crystal, space group, system, expt., functional, net moment [μB per atom]
vanadium titanium platinum selenide VTiPtSe6, "P3m1, No. 156", cell parameters taken from VSnPtSe6, -, DFT (LDA), 0.1
FeB-type manganese monoboride, "Pnma, No. 62", AFM ↑↑↓↓, "MnB (orthorhombic FeB-type, Pnma): saturation moment per atom 0.915 μB (ceramic, 5 K, SQUID magnetic hysteresis)", DFT (LDA), 0.0
Co-Cu-Ti compound Co5CuTi6, "Cmmm, No. 65", ε_biax = +2% in the (100) plane, -, DFT-r2SCAN, 0.3
RbIrSbO6, "P312, No. 149", -, -, DFT-HSE06, 0.3
Cu4Fe3Ni, P-4m2, -, -, optB88-vdW, 1.0
Ti-Ru-Co-Cu compound Ti3RuCoCu, "I4/mmm, No. 139", ε_biax = +0.75% in the (001) plane, -, DFT-r2SCAN, 0.1
Cr2Se2ClI, Pmm2, -, -, DFT-r2SCAN, 1.0
La-Mn-Al compound LaMnAl4, "Pmma, No. 51", -, -, DFT-r2SCAN, 0.3
TiCo4Pt3, I4/mmm, at 9 GPa, -, WC, 0.6
Cr2Ru3Al, P4/mmm, -, -, optB88-vdW+SOC, 0.5
Fe-In compound Fe3In, "P63/mmc, No. 194", parallel spins, -, DFT (LDA), 1.6
Fe-Co-Ni compound Fe4CoNi2, "Fmm2, No. 42", -, -, DFT-HSE06, 2.1